Simulation summary

At the PET-OMat-S (machine-learned potential) level, CsGeI3 (R3m) shows a mean atomic volume of 46.2 Å^3/atom. As measured, CsGeI3 (R3m) has a volume of 42.79 Å³/atom (293 K, diffraction). At the revPBE level, Ga2NAs (P3m1) shows a mean atomic volume of 17.7 Å^3/atom. According to PBE, Fe4GeSi3 (R3) (-2% biaxial strain in the (0001) plane) has a mean atomic volume of 11.1 Å^3/atom. According to PBEsol, Mn6RuPtN2 (P4/mmm) (remark: doubtful) has a mean atomic volume of 11.0 Å^3/atom. At the PBEsol level, PbGe (F-43m) shows a mean atomic volume of 31.6 Å^3/atom. At the SevenNet-0 (machine-learned potential) level, CoPd2NiGe4 (Pm) (remark: doubtful: it relaxed to a cell whose proportions differ from the given one's by over 8%) shows a mean atomic volume of 15.0 Å^3/atom. According to MACE-MPA-0 (machine-learned potential), CdMnSe2 (R-3m) has a mean atomic volume of 22.2 Å^3/atom. According to PET-OMAD-S (machine-learned potential), Li2Ag3In3 (Cm) (+3% biaxial strain in the (001) plane) has a mean atomic volume of 18.7 Å^3/atom. At the PET-MAD-S 1.6 (machine-learned potential) level, ScAg4 (I4/m) shows a mean atomic volume of 17.9 Å^3/atom. In the lab, it shows a volume of 17.58 Å³/atom (diffraction). According to PET-OMAD-S (machine-learned potential), Zr4In2BO (P-3m1) (at 8 GPa) has a mean atomic volume of 16.9 Å^3/atom. At the MACE-MPA-0 (machine-learned potential) level, FeNiB2 (Amm2) (+1.2% biaxial strain in the (001) plane) shows a mean atomic volume of 7.9 Å^3/atom. According to PBE, BaAl2PbO6 (R32) has a mean atomic volume of 11.7 Å^3/atom. At the PBE+D3 level, GeSiS4 (I-4) (-1.5% uniaxial strain along [001]) shows a mean atomic volume of 23.1 Å^3/atom. According to PET-OMat-S (machine-learned potential), ZrPtSi (F-43m) has a mean atomic volume of 19.1 Å^3/atom. Experimentally, ZrPtSi (Pnma) has a volume of 16.17 Å³/atom (295 K, diffraction). According to PBE, RuCoNiSi6 (P3m1) (at 3 GPa) has a mean atomic volume of 13.5 Å^3/atom. At the Tersoff (force field) level, Si4C (C2/m) (remark: doubtful: it relaxed to a cell whose proportions differ from the given one's by over 8%) shows a mean atomic volume of 15.6 Å^3/atom. At the SevenNet-l3i5 (machine-learned potential) level, PdPtCo2O4 (C2/m) (-1% biaxial strain in the (010) plane) shows a mean atomic volume of 10.8 Å^3/atom. According to PBEsol, half-Heusler TiCoSb (at 4 GPa) has a mean atomic volume of 16.0 Å^3/atom. At the SevenNet-l3i5 (machine-learned potential) level, Ta3SbSe10 (Pmm2) shows a mean atomic volume of 31.4 Å^3/atom. According to LDA, orthorhombic TlI has a mean atomic volume of 34.6 Å^3/atom. When it is measured, the volume is 38.86 Å³/atom (diffraction). According to PET-MAD-S 1.6 (machine-learned potential), δ-WN (-3% biaxial strain in the (0001) plane) has a mean atomic volume of 9.7 Å^3/atom. Experimentally, unstrained WN (P-6m2) has a volume of 10.23 Å³/atom (diffraction). According to CHGNet 0.3.0 (machine-learned potential), CsCl-type CoAl has a mean atomic volume of 11.6 Å^3/atom. According to MACE-MPA-0 (machine-learned potential), ScSn2NbO6 (Amm2) has a mean atomic volume of 14.8 Å^3/atom. According to GFN1-xTB (tight binding), Ga3AlN4 (Cm) has a mean atomic volume of 12.8 Å^3/atom.